{"compound": "thortveitite-type In2Ge2O7", "space_group": "C2/m", "method": "a calculation of effective masses (r2SCAN on HSE06's structure, without spin-orbit coupling)", "electron effective mass for density of states calculations [m_0]": 0.27, "m*_DOS,h [m_0]": 5.31, "average effective mass of holes [m_0]": 3.26, "minimum CB to CB+1 separation ΔE_min around the CBM [eV]": 4.47, "lightest principal electron mass [m_0]": 0.26, "largest principal value of the conduction-band effective mass tensor [m_0]": 0.29}
{"compound": "tetragonal AlBLi₂Te₄", "space_group": "I4̄", "method": "B3LYP", "E_form [eV atom⁻¹]": -0.64}
{"compound": "TiSn6O8", "space_group": "F-43m", "method": "DFT (r2SCAN)", "net spin moment [μB/atom]": 0.00}
{"compound": "rhombohedral BiCs₄Dy₃S₆Se₂", "space_group": "R3̄m", "method": "DFT (r2SCAN)", "remark": "4f moments left out", "net spin moment [μB/atom]": 0.00}
{"compound": "InSbSi2Te6", "space_group": "R3", "system": "temperature: 600, bands: hse06, carriers: electrons, doping: 19", "method": "strained cells' levels (r2SCAN, without spin-orbit coupling)", "electron deformation potential [eV]": 0.8}
{"compound": "orthorhombic CaCo₂NiO₆(001) surface", "space_group": "Pnma", "method": "r2SCAN+rVV10", "surface formation energy [J/m2]": 1.39}
{"compound": "ilmenite-type MnNiO₃", "space_group": "R3̄", "method": "r2SCAN+U", "site magnetic moment (max.) [μB]": 2.57, "magnetization [T]": 0.25, "energy gain of the FM state over the most stable alternative spin configuration [meV per magnetic atom]": -62, "measured": "ordered moment = 2.2 μB (for Mn, neutron diffraction), saturation magnetisation = 0.126 T (ilmenite, 298 K)"}
{"compound": "trigonal AlAs₄Ga₃", "space_group": "P3m1", "system": "carriers: electrons, level: amset-hse06, length: 16, thickness: 5, oxide: 1, gates: 2, supply: 0.7, off: -8", "method": "hybrid DFT (HSE06)", "SS (nFET) [mV per decade]": 67, "DIBL (n-type device) [mV/V]": 42, "electron mobility μ_e in the channel direction [cm²/Vs]": 2920, "channel electron scattering rate Γ_POP due to polar optical phonons [per ps]": 5.5}
{"compound": "hexagonal Mo₃Te₃Tl", "space_group": "P6₃/m", "method": "r2SCAN+rVV10", "volume [Å^3/atom]": 25.8, "measured": "volume = 25.20 Å³/atom (diffraction)"}
{"compound": "monoclinic FO₄Tm₃(001) surface", "space_group": "C2/m", "method": "DFT (r2SCAN)", "surface formation energy [J/m2]": 0.42}
{"compound": "cubic Hf₂MgS₄", "space_group": "Fd3̄m", "method": "DFT (r2SCAN)", "volume [Å^3/atom]": 21.1}
{"compound": "beta-RuP4", "space_group": "P-1", "system": "temperature: 300", "method": "DFT (r2SCAN)", "c-axis lattice thermal conductivity at room temperature from the Boltzmann transport equation with r2SCAN [W/(m K)]": 26.92}
{"compound": "rhombohedral KP₃", "space_group": "R3", "method": "hybrid DFT (HSE06)", "theoretical band gap [eV]": 2.40}
{"compound": "cubic Fe₃V(111) surface", "space_group": "Fm3̄m", "method": "DFT (r2SCAN)", "surface formation energy [J/m2]": 2.76}
{"compound": "double perovskite Ba2ScTaO6", "space_group": "Fm-3m", "system": "(110) surface", "method": "DFT (r2SCAN)", "surface formation energy [J/m2]": 1.48}
{"compound": "orthorhombic HfN₃Y₂", "space_group": "Immm", "method": "DFT (r2SCAN)", "lowest plasma energy ħω_p over all polarisations [eV]": 5.13, "intermediate-to-maximum principal plasma frequency ratio": 0.96, "fraction of incident solar radiation absorbed by a flat surface [%]": 41, "luminous transmittance in daylight (10 nm film) [%]": 94, "Q_LSP (−ε′/ε″) at 633 nm": 1.66, "optical reflectivity at a wavelength of 633 nm [%]": 58}